DFT results

Task: estimate the AM05 result for Ti3Si (Pm-3m).
Answer: energy of formation -0.49 eV per atom

Q: What does HSE12s give for TiCo2Si2 (I4/mmm)?
A: The computed band gap is 0.00 eV.

Q: What does r2SCAN+SOC give for Ta2Au2In (I4/mmm)?
A: The density of states within about 0.2 eV of the Fermi level is 0.850 states/eV per atom.

Q: What does MS2 give for Ru (R-3m)?
A: The volume is 13.5 Å³ per atom.
As measured, Ru (P63/mmc) has a volume of 13.57 Å³/atom (diffraction).

Q: What does vdW-DF2 give for Al3NP2 (Imm2) (at 15 GPa)?
A: The volume is 15.4 Å³ per atom.

Task: estimate the PET-OMat-S (machine-learned potential) result for V3Mn (P4/mmm).
Answer: volume 12.6 Å³ per atom

Q: What does LDA give for Al3Au4Ti (P4/mmm)?
A: The energy of formation is -0.43 eV per atom.

Task: estimate the WC result for CaLaLiS3 (C2/m).
Answer: mean electron mass 0.43 electron masses

Q: What does GW (G0W0@r2SCAN) give for Cd2Zn2Se3Te (Pm)?
A: The computed band gap is 1.30 eV.

Task: estimate the EV93 result for AlCsS2 (Ama2).
Answer: mean electronic relative permittivity 2.986 and long-wavelength refractive index (mean over directions) 1.728

Task: estimate the LDA result for CuPdLa2Ge2 (P-6m2).
Answer: volume 21.3 Å³ per atom

Q: What does r2SCAN+rVV10 give for In3CuNi2 (Cmmm)?
A: The density of states within about 0.2 eV of the Fermi level is 0.417 states/eV per atom.

Q: What does PET-OMAD-S (machine-learned potential) give for AlCdBa (I4/mmm)?
A: The energy of formation is -0.21 eV per atom.

Q: What does HSE06 give for PdTi2 (P4/nmm)?
A: The density of states within about 0.2 eV of the Fermi level is 0.747 states/eV per atom.

Q: What does PET-MAD-S 1.6+D3(BJ) (machine-learned potential) give for Zn3SSe2 (I-4m2) (+2.4% biaxial strain in the (001) plane, other dimensions held)?
A: The energy relative to the unstrained cell is 10.79 meV/atom and the mean in-plane stress, positive in tension is 3.219 GPa.

Task: estimate the HSE06 result for Mo4W5 (I4/mmm) (-1% biaxial strain in the (100) plane).
Answer: volume 15.4 Å³ per atom

Task: estimate the HSE06 result for InBa3O (Pm-3m) (+2% biaxial strain in the (001) plane).
Answer: density of states within about 0.2 eV of the Fermi level 0.838 states/eV per atom

Task: estimate the PBEsol result for CuAg2Al (I4/mmm).
Answer: bulk modulus 128 GPa

Q: What does HSE06 give for Au2As (Immm)?
A: The density of states within about 0.2 eV of the Fermi level is 0.270 states/eV per atom and the mean Fermi velocity is 9.768 10⁵ m/s.

Task: estimate the SevenNet-l3i5+D3(BJ) (machine-learned potential) result for ordered Sn0.25Si0.75O2 (P-4) (remark: without LO-TO splitting).
Answer: top optical phonon 1078 cm⁻¹

Task: estimate the PBEsol+DMFT result for MgCo3C (Pm-3m) (on the lattice of Co3ZnC).
Answer: largest lasting moment of a d shell in the paramagnet 0.316 μB, largest instantaneous moment of a d shell 1.407 μB and mass enhancement of the quasiparticles 1.841

Q: What does PBEsol give for WZr5C3 (P3m1) (remark: doubtful)?
A: The density of states within about 0.2 eV of the Fermi level is 0.819 states/eV per atom.

Q: What does r2SCAN give for InB3P2As2 (P3m1)?
A: The volume is 16.0 Å³ per atom.

Q: What does r2SCAN+rVV10 give for In3TeS2 (C2/m)?
A: The energy of formation is -0.63 eV per atom.